Computed values

| Formula | Space group | Functional | Remark | Result | expt. |
|---|---|---|---|---|---|
| KTlNi2Cl6 | #225 | r²SCAN+rVV10 | - | maximum atomic magnetic moment μ_max 1.51 Bohr magnetons; saturation magnetization 0.00 T; E(lowest non-FM order) − E(FM) -237 meV per magnetic atom | - |
| Li2Y2Co15 | R-3m | DFT (r2SCAN) | - | maximum atomic magnetic moment μ_max 1.90 Bohr magnetons; saturation magnetization 1.18 T; spin polarization ratio at the Fermi energy (absolute value) 58 %; E(lowest non-FM order) − E(FM) 111 meV per magnetic atom | - |
| Cs3FeF5 | C2/m | r²SCAN+U | - | maximum atomic magnetic moment μ_max 3.44 Bohr magnetons; saturation magnetization 0.00 T; E(lowest non-FM order) − E(FM) -5 meV per magnetic atom | - |
| Ag2MnSnSe4 | #82 | DFT (r2SCAN) | - | maximum atomic magnetic moment μ_max 4.27 Bohr magnetons; saturation magnetization 0.00 T; E(lowest non-FM order) − E(FM) -10 meV per magnetic atom | - |
| NiFeF6 | #2 | r²SCAN+U | - | maximum atomic magnetic moment μ_max 4.02 Bohr magnetons; saturation magnetization 0.00 T; E(lowest non-FM order) − E(FM) -32 meV per magnetic atom | - |
| VO | #194 | r²SCAN+U | - | maximum atomic magnetic moment μ_max 2.11 Bohr magnetons; saturation magnetization 0.00 T; E(lowest non-FM order) − E(FM) -508 meV per magnetic atom | - |
| CsMnF4 | #85 | r²SCAN+rVV10 | the magnetic order is undecided | maximum atomic magnetic moment μ_max 3.24 Bohr magnetons; saturation magnetization 0.48 T; E(lowest non-FM order) − E(FM) 0.0 meV per magnetic atom | ordered moment = 4 μB (for Mn, 2.2 K, neutron powder diffraction) |
| SrCa3MnO5 | #11 | r²SCAN+U | - | maximum atomic magnetic moment μ_max 4.29 Bohr magnetons; saturation magnetization 0.00 T; E(lowest non-FM order) − E(FM) -6 meV per magnetic atom | - |
| V3Fe2B14 | R-3m | DFT (r2SCAN) | - | maximum atomic magnetic moment μ_max 1.73 Bohr magnetons; saturation magnetization 0.00 T; spin polarization ratio at the Fermi energy (absolute value) 0.0 %; E(lowest non-FM order) − E(FM) -9 meV per magnetic atom | - |
| CuSi2O5 | Cmc21 | r²SCAN+rVV10 | the magnetic order is undecided | maximum atomic magnetic moment μ_max 0.69 Bohr magnetons; saturation magnetization 0.11 T; E(lowest non-FM order) − E(FM) -0.3 meV per magnetic atom | - |
| EuMgSi | #189 | DFT (r2SCAN) | - | maximum atomic magnetic moment μ_max 6.78 Bohr magnetons; saturation magnetization 1.15 T; spin polarization ratio at the Fermi energy (absolute value) 96 %; E(lowest non-FM order) − E(FM) 21 meV per magnetic atom | EuMgSi (Pnma): ordered moment = 6.74 μB (for Eu, 5.5 K, neutron powder diffraction), saturation moment per atom = 2.3 μB (powder, 3 K, vibrating sample magnetometry) |
| MgMnSe2 | #122 | DFT-LDA | - | maximum atomic magnetic moment μ_max 3.77 Bohr magnetons; saturation magnetization 0.00 T; E(lowest non-FM order) − E(FM) -233 meV per magnetic atom | - |
| tetragonal Fe2As | - | DFT (r2SCAN) | - | maximum atomic magnetic moment μ_max 2.90 Bohr magnetons; saturation magnetization 1.01 T | ordered moment = 1.28 μB (for Fe, neutron diffraction) |
| Fe2NiB3 | #11 | DFT (r2SCAN) | the magnetic order is undecided | maximum atomic magnetic moment μ_max 2.12 Bohr magnetons; saturation magnetization 0.92 T; spin polarization ratio at the Fermi energy (absolute value) 19 %; E(lowest non-FM order) − E(FM) 1 meV per magnetic atom | - |
| MnFe5Zr2F25 | Pmm2 | DFT (r2SCAN) | - | maximum atomic magnetic moment μ_max 3.96 Bohr magnetons; saturation magnetization 0.00 T; spin polarization ratio at the Fermi energy (absolute value) 2 %; E(lowest non-FM order) − E(FM) -109 meV per magnetic atom | - |
| UCu4In | F-43m | DFT (PBE) | - | maximum atomic magnetic moment μ_max 2.34 Bohr magnetons; saturation magnetization 0.00 T; spin polarization ratio at the Fermi energy (absolute value) 0.0 %; E(lowest non-FM order) − E(FM) -40 meV per magnetic atom | - |
| NaNi2F6 | Imm2 | r²SCAN+U | - | maximum atomic magnetic moment μ_max 1.46 Bohr magnetons; saturation magnetization 0.33 T; spin polarization ratio at the Fermi energy (absolute value) 100 %; E(lowest non-FM order) − E(FM) 26 meV per magnetic atom | - |
| CsNiO2 | I-42d | PBE+U | - | maximum atomic magnetic moment μ_max 1.77 Bohr magnetons; saturation magnetization 0.00 T; E(lowest non-FM order) − E(FM) -254 meV per magnetic atom | - |
| GdAu2 | Fddd | DFT (r2SCAN) | - | maximum atomic magnetic moment μ_max 7.12 Bohr magnetons; saturation magnetization 1.31 T; spin polarization ratio at the Fermi energy (absolute value) 14 %; E(lowest non-FM order) − E(FM) 10.7 meV per magnetic atom | - |
| Cu3O4 | #58 | DFT (r2SCAN) | - | maximum atomic magnetic moment μ_max 0.24 Bohr magnetons; saturation magnetization 0.15 T; spin polarization ratio at the Fermi energy (absolute value) 97 %; E(lowest non-FM order) − E(FM) 12 meV per magnetic atom | - |
| Li2CoCrO4 | #166 | r²SCAN+U | - | maximum atomic magnetic moment μ_max 2.38 Bohr magnetons; saturation magnetization 0.00 T; E(lowest non-FM order) − E(FM) -86 meV per magnetic atom | - |
| Na2Fe2MoO5 | #4 | r²SCAN+U | - | maximum atomic magnetic moment μ_max 3.91 Bohr magnetons; saturation magnetization 0.00 T; E(lowest non-FM order) − E(FM) -87 meV per magnetic atom | - |
| Ba2Ca | #164 | r²SCAN+rVV10 | the magnetic order is undecided | maximum atomic magnetic moment μ_max 0.26 Bohr magnetons; saturation magnetization 0.08 T; spin polarization ratio at the Fermi energy (absolute value) 1 %; E(lowest non-FM order) − E(FM) 23 meV per magnetic atom | - |
| CsAgCuF5 | #15 | DFT (r2SCAN) | - | maximum atomic magnetic moment μ_max 1.02 Bohr magnetons; saturation magnetization 0.00 T; spin polarization ratio at the Fermi energy (absolute value) 0.0 % | - |
| Sc6Co16Si7 | Fm-3m | DFT (r2SCAN) | - | maximum atomic magnetic moment μ_max 1.23 Bohr magnetons; saturation magnetization 0.00 T; spin polarization ratio at the Fermi energy (absolute value) 0.0 %; E(lowest non-FM order) − E(FM) -17 meV per magnetic atom | - |
| Y2URu2 | #55 | DFT (r2SCAN) | the magnetic order is undecided | maximum atomic magnetic moment μ_max 0.61 Bohr magnetons; saturation magnetization 0.12 T; spin polarization ratio at the Fermi energy (absolute value) 14 % | - |
| RuOF3 | #87 | r²SCAN+rVV10 | - | maximum atomic magnetic moment μ_max 1.18 Bohr magnetons; saturation magnetization 0.00 T; E(lowest non-FM order) − E(FM) -234 meV per magnetic atom | - |
| CrTiSiO5 | #15 | r²SCAN+U | - | maximum atomic magnetic moment μ_max 2.39 Bohr magnetons; saturation magnetization 0.00 T; E(lowest non-FM order) − E(FM) -111.5 meV per magnetic atom | - |
| Cu9O8 | #10 | DFT (r2SCAN) | the magnetic order is undecided | maximum atomic magnetic moment μ_max 0.59 Bohr magnetons; saturation magnetization 0.00 T; spin polarization ratio at the Fermi energy (absolute value) 0.0 %; E(lowest non-FM order) − E(FM) -11.8 meV per magnetic atom | - |
| CoS | P42/mmc | DFT (r2SCAN) | - | maximum atomic magnetic moment μ_max 1.78 Bohr magnetons; saturation magnetization 0.00 T; spin polarization ratio at the Fermi energy (absolute value) 0.0 %; E(lowest non-FM order) − E(FM) -93.5 meV per magnetic atom | - |
| GdPtIn | #189 | DFT (PBE) | - | maximum atomic magnetic moment μ_max 6.98 Bohr magnetons; saturation magnetization 0.00 T; spin polarization ratio at the Fermi energy (absolute value) 0.0 %; E(lowest non-FM order) − E(FM) -4 meV per magnetic atom | - |
| UGeN | Cmcm | DFT (PBE) | - | maximum atomic magnetic moment μ_max 0.95 Bohr magnetons; saturation magnetization 0.27 T; spin polarization ratio at the Fermi energy (absolute value) 79 %; E(lowest non-FM order) − E(FM) 11 meV per magnetic atom | - |